Computed values

PET-OMAD-S (machine-learned potential) predicts that a 2D sheet of SnSb₂S₂Te₂ (#160) (1 layer) (remark: doubtful: it includes the strain energy of another functional's geometry) has a formation energy from the elements of -0.2 eV per atom.
DFT (LDA) predicts that MgNa₄Te₂Br₂ (#139) has a formation energy from the elements of -1.2 eV per atom.
DFT-PBE gives AlGa₅As₆ (#21) a formation energy from the elements of -0.4 eV per atom.
r²SCAN+rVV10 gives SnHfCdCuO₆ (#146) (remark: doubtful: it includes the strain energy of another functional's geometry) a formation energy from the elements of -2.1 eV per atom.
DFT-PBE gives Nb2FeNiS2 (Pm) (remark: doubtful) a formation energy from the elements of -0.4 eV per atom.
DFT-PBE gives Zr5AsSb3 (P63/mcm) (remark: doubtful: it includes the strain energy of another functional's geometry) a formation energy from the elements of -0.8 eV per atom.
PBE+rVV10L gives Hf₃Sb (#194) (remark: doubtful: it includes the strain energy of another functional's geometry) a formation energy from the elements of -0.2 eV per atom.
SevenNet-0 (machine-learned potential) gives ordered Cd₀.₂Mg₀.₄Zn₀.₄O (#8) a formation energy from the elements of -1.8 eV per atom.
DFT-PBE predicts that ordered Sn₀.₅Si₂Ge₀.₅C₂ (#8) has a formation energy from the elements of 0.2 eV per atom.
PET-OMat-S (machine-learned potential) gives NaLiTaNbS6 (R3) a formation energy from the elements of -0.9 eV per atom.
LDA+SOC gives rock-salt LaP (remark: doubtful: it includes the strain energy of another functional's geometry) a formation energy from the elements of -1.6 eV per atom. As measured, it has a formation enthalpy of -72.2 kcal/mol (NaCl type).
LAK gives NbTaO₅ (#10) (remark: doubtful: it includes the strain energy of another functional's geometry) a formation energy from the elements of -2.9 eV per atom.
PET-MAD-S 1.6 (machine-learned potential) predicts that Au₄ZrLu (#12) has a formation energy from the elements of -0.8 eV per atom.
DFT-PBE predicts that Sn₂AgCu₂Co₃ (#25) (remark: doubtful: it includes the strain energy of another functional's geometry) has a formation energy from the elements of 0.2 eV per atom.
DFT-r2SCAN gives Sn₃Cd₂O₈ (#12) a formation energy from the elements of -1.7 eV per atom.
DFT-PBE predicts that Ni3Sb4 (C2/m) (remark: doubtful: it includes the strain energy of another functional's geometry) has a formation energy from the elements of -0.1 eV per atom.
r²SCAN+D3(BJ) gives As2Se3 (P21/c) (remark: doubtful: it includes the strain energy of another functional's geometry) a formation energy from the elements of -0.1 eV per atom. In the lab, it shows a formation enthalpy of -85.9 kJ/mol (at 298 K, by fluorine combustion calorimetry).
DFT-PBEsol predicts that ordered NaTa₀.₅Nb₀.₅O₃ (#146) has a formation energy from the elements of -2.6 eV per atom.
PBE+D3(BJ) predicts that a 2D sheet of ordered W₀.₂₅Mo₀.₇₅Se₀.₂₅Te₁.₇₅ (#6) (1 layer) has a formation energy from the elements of -0.2 eV per atom.
DFT-PBE predicts that SnHfCaBaO₆ (#82) has a formation energy from the elements of -2.7 eV per atom.
DFT (LDA) gives a sheet of ZrSnSSe3 (Cm) (1 layer) (remark: doubtful: it includes the strain energy of another functional's geometry) a formation energy from the elements of -0.8 eV per atom.
DFT-PBE gives a 2D sheet of Pb₂SeSO₆ a formation energy from the elements of -1.1 eV per atom.
DFT-PBE predicts that ordered HfTa₁.₅Nb₁.₅C₄ (#8) has a formation energy from the elements of -0.7 eV per atom.
DFT-PBE predicts that SnSi₅C₆ (#156) has a formation energy from the elements of 0.0 eV per atom.